1. paramelaconite (Cu4O3): DFT-r2SCAN (remark: without LO-TO splitting) maximum zone-center phonon frequency (no LO-TO splitting) 668 cm-1 [experiment: Cu4O3 (I41/amd): highest zone-centre phonon 651 cm⁻¹ (film, micro-Raman)]
2. Ho2O3 (space group Ia-3, no. 206), at 300 K: DFT-r2SCAN frequency at 50% cumulative lattice thermal conductivity for 100 nm grains 72 cm-1, frequency at 90% cumulative lattice thermal conductivity for 100 nm grains 148 cm-1